Simulation summary

We ran PBEsol+D3(BJ)-ATM on As1 In2 P1 (space group P-4m2) (remark: without LO-TO splitting) and found that its maximum zone-center phonon frequency (no LO-TO splitting) is 308 1/cm.
When Al2 As1 Sb1 (space group R3m) is calculated with LAK (remark: without LO-TO splitting), the maximum zone-center phonon frequency (no LO-TO splitting) is 356 1/cm.
We ran optB88-vdW on Ge1 Si5 (space group P3m1) (remark: without LO-TO splitting) and found that its maximum zone-center phonon frequency (no LO-TO splitting) is 492 1/cm.
When Ba2 Nb1 O6 Ti1 (space group P4/mmm) is calculated with MACE-MPA-0 (machine-learned potential) (remark: without LO-TO splitting), the maximum zone-center phonon frequency (no LO-TO splitting) is 463 1/cm.
When Hf1 Zn2 (space group Fd-3m) (on the lattice of HfW2) is calculated with PBEsol (remark: without LO-TO splitting), the maximum zone-center phonon frequency (no LO-TO splitting) is 227 1/cm.
We ran PET-OMat-S (machine-learned potential) on Na4SrSe2I2 (space group P4/mmm) (remark: without LO-TO splitting) and found that its maximum zone-center phonon frequency (no LO-TO splitting) is 245 1/cm.
When Al3 As5 Ga3 N1 (space group Pm) is calculated with PET-MAD-S 1.6 (machine-learned potential) (remark: without LO-TO splitting), the maximum zone-center phonon frequency (no LO-TO splitting) is 610 1/cm.
We ran EAM (force field) on Ni3Al (space group Fm-3m) (at 3 GPa) (remark: without LO-TO splitting) and found that its maximum zone-center phonon frequency (no LO-TO splitting) is 361 1/cm.
We ran PET-OMat-S (machine-learned potential) on titanium disilicide (space group Fm-3m) (remark: without LO-TO splitting) and found that its maximum zone-center phonon frequency (no LO-TO splitting) is 308 1/cm.
We ran r2SCAN on Al1 In2 Sb3 (space group P3m1) (remark: without LO-TO splitting) and found that its maximum zone-center phonon frequency (no LO-TO splitting) is 318 1/cm.
We ran PET-OMAD-S (machine-learned potential) on C2 Lu2 Mg1 (space group P-3m1) (remark: without LO-TO splitting) and found that its maximum zone-center phonon frequency (no LO-TO splitting) is 436 1/cm.
We ran PBE on Hf3Si3N8 (space group P-6) (on the lattice of Ge3Si3N8) (remark: without LO-TO splitting) and found that its maximum zone-center phonon frequency (no LO-TO splitting) is 1033 1/cm.
We ran PET-MAD-S 1.6+D3(BJ) (machine-learned potential) on Sb4 Se1 Te5 (space group C2/m) (remark: without LO-TO splitting) and found that its maximum zone-center phonon frequency (no LO-TO splitting) is 182 1/cm.
We ran MACE-MPA-0 (machine-learned potential) on aluminium niobate (space group Pnc2) (-0.75% biaxial strain in the (100) plane) (remark: without LO-TO splitting) and found that its maximum zone-center phonon frequency (no LO-TO splitting) is 842 1/cm.
When Al2 Ir1 (space group Fm-3m) is calculated with WC (remark: without LO-TO splitting), the maximum zone-center phonon frequency (no LO-TO splitting) is 323 1/cm.
When Gd1 Ir3 (space group R-3m) is calculated with PET-OMat-S (machine-learned potential) (remark: without LO-TO splitting), the maximum zone-center phonon frequency (no LO-TO splitting) is 226 1/cm.
We ran PBEsol on Al1 Co2 Ru1 (space group Fm-3m) (remark: without LO-TO splitting) and found that its maximum zone-center phonon frequency (no LO-TO splitting) is 324 1/cm.
We ran PET-OMat-S (machine-learned potential) on a two-dimensional crystal of vanadium(IV) selenide (remark: without LO-TO splitting) and found that its maximum zone-center phonon frequency (no LO-TO splitting) is 342 1/cm.
When Cd1 Hg1 Se2 (space group P3m1) (at 2 GPa) is calculated with rev-vdW-DF2 (remark: without LO-TO splitting), the maximum zone-center phonon frequency (no LO-TO splitting) is 186 1/cm.
We ran SevenNet-l3i5 (machine-learned potential) on Be1 Pb1 S2 (space group R-3m) (remark: without LO-TO splitting) and found that its maximum zone-center phonon frequency (no LO-TO splitting) is 348 1/cm.
When Ba3 O9 Sn1 Ti2 (space group Amm2) is calculated with rigid-ion Morse (force field) (remark: doubtful; without LO-TO splitting), the maximum zone-center phonon frequency (no LO-TO splitting) is 696 1/cm.
We ran MACE-MPA-0 (machine-learned potential) on zinc silicon nitride (space group P3m1) (remark: without LO-TO splitting) and found that its maximum zone-center phonon frequency (no LO-TO splitting) is 963 1/cm.
When Ge1 Te1 Zr1 (space group P4/nmm) is calculated with r2SCAN (remark: without LO-TO splitting), the maximum zone-center phonon frequency (no LO-TO splitting) is 241 1/cm.
We ran GFN1-xTB (tight binding) on Ga1 In1 N2 (space group P3m1) (remark: without LO-TO splitting) and found that its maximum zone-center phonon frequency (no LO-TO splitting) is 490 1/cm.
We ran PET-OMat-S (machine-learned potential) on tetragonal perovskite lead titanium oxide (-0.8% uniaxial strain along [001]) (remark: without LO-TO splitting) and found that its maximum zone-center phonon frequency (no LO-TO splitting) is 751 1/cm. In the lab, unstrained PbTiO3 (tetragonal perovskite, P4mm) shows a highest zone-centre phonon of 626.8 cm⁻¹ (ceramic, 300 K, unpolarised Raman).
When AlN (space group F-43m) is calculated with rSCAN (remark: without LO-TO splitting), the maximum zone-center phonon frequency (no LO-TO splitting) is 669 1/cm. Experimentally, AlN (F-43m) has a highest zone-centre phonon of 646 cm⁻¹ (film, infrared spectroscopic ellipsometry).
When Nb1 Si4 Ti1 V2 (space group Pmmm) is calculated with PET-MAD-S 1.6 (machine-learned potential) (remark: without LO-TO splitting), the maximum zone-center phonon frequency (no LO-TO splitting) is 406 1/cm.
We ran SevenNet-0 (machine-learned potential) on a two-dimensional crystal of O6 Re1 W1 (remark: without LO-TO splitting) and found that its maximum zone-center phonon frequency (no LO-TO splitting) is 1011 1/cm.
When Hg1 Mg1 Se2 (space group R3m) is calculated with PBEsol (remark: without LO-TO splitting), the maximum zone-center phonon frequency (no LO-TO splitting) is 270 1/cm.
When Co1 Cu1 Mo2 (space group P4/mmm) is calculated with SevenNet-0 (machine-learned potential) (remark: without LO-TO splitting), the maximum zone-center phonon frequency (no LO-TO splitting) is 215 1/cm.
When 2H delafossite copper indium oxide is calculated with PET-OMat-S (machine-learned potential) (remark: without LO-TO splitting), the maximum zone-center phonon frequency (no LO-TO splitting) is 679 1/cm. In the lab, CuInO2 (3-layer polytype, R-3m) shows a highest zone-centre phonon of 678 cm⁻¹ (powder, Raman).
We ran MACE-MPA-0 (machine-learned potential) on Zr3C2 (space group P63/mmc) (remark: without LO-TO splitting) and found that its maximum zone-center phonon frequency (no LO-TO splitting) is 574 1/cm.